[vdW-DF-C09] Ir4NiCu5 (P3m1): magnetic moment = 0.08 μB/atom
[MGGAC] Sc2HfTiRu2Co2 (P4mm): magnetic moment = 0.10 μB/atom
[r2SCAN] ZnMn2CrO6 (R3): magnetic moment = 0.40 μB/atom
[PBEsol] Fe3Co4Ni5 (P4/mmm): magnetic moment = 1.44 μB/atom
[SOGGA] AgFeIr2 (Fm-3m): magnetic moment = 0.85 μB/atom
[HSEsol] CsUTiTe5 (Pmma), ε_biax = +2.4% in the (001) plane: magnetic moment = 0.32 μB/atom
[r2SCAN] VFe6Ni7 (P4/mmm): magnetic moment = 1.48 μB/atom
[LDA] Fe3Al2Si (P-3m1): magnetic moment = 0.16 μB/atom
[LDA] NpCuPO (P4/nmm): magnetic moment = 0.76 μB/atom
[OFR2] Fe5Ir (P4/mmm): magnetic moment = 2.18 μB/atom
[HSE06] Na2TiFCl4 (P4/mmm): magnetic moment = 0.12 μB/atom
[HSE06] UCuP2 (P4/nmm): magnetic moment = 0.52 μB/atom; vs experiment: UCuP2 (I4/mmm): net moment 0.245 μB/atom (by magnetic measurements, on a single crystal)
[WC] Mn3Ge (Pm-3m): magnetic moment = 1.25 μB/atom; vs experiment: Mn3Ge (D0_22, I4/mmm): saturation moment per atom 0.23 μB (298 K, composition Mn3.4Ge)
[PBEsol] Zr2VN3 (Immm), -0.5% uniaxial strain along [100]: magnetic moment = 0.19 μB/atom
[HSE06] Rb2MgMnF6 (Fm-3m), spins ferromagnetic: magnetic moment = 0.50 μB/atom
[HSEsol] LiCrS2 (C2/m), P = 1.5 GPa: magnetic moment = 0.00 μB/atom
[r2SCAN] FePt2Ga (I4/mmm), uniaxially strained by +2% along [001], zero transverse strain: magnetic moment = 0.87 μB/atom
[PBEsol] Gd2NBi (P4/nmm): magnetic moment = 3.50 μB/atom
[OFR2] FePdS2 (P-6m2): magnetic moment = 0.30 μB/atom
[r2SCAN] PdCo2Pt5Ni2 (P2/m), uniaxial strain ε = +2% along [100]: magnetic moment = 0.80 μB/atom
[rVV10] UIr6Ge6 (P6/mmm) (remark: not the ground state): magnetic moment = 0.16 μB/atom
[PBEsol] Fe3Ga (Immm): magnetic moment = 1.65 μB/atom
[HSE06] MnAu6Ag2 (C2/m): magnetic moment = 0.51 μB/atom
[LDA] MnFeS2 (P-4m2): magnetic moment = 0.12 μB/atom